First-principles data

Within r²SCAN, L12 Fe3Ge is found to have a volume of 12.3 Å³/atom. In the lab, Fe3Ge (P63/mmc) shows a volume of 12.21 Å³/atom (diffraction).

Within r²SCAN, monoclinic Ba5Ga6O14 [#14] is found to have a volume of 16.1 Å³/atom.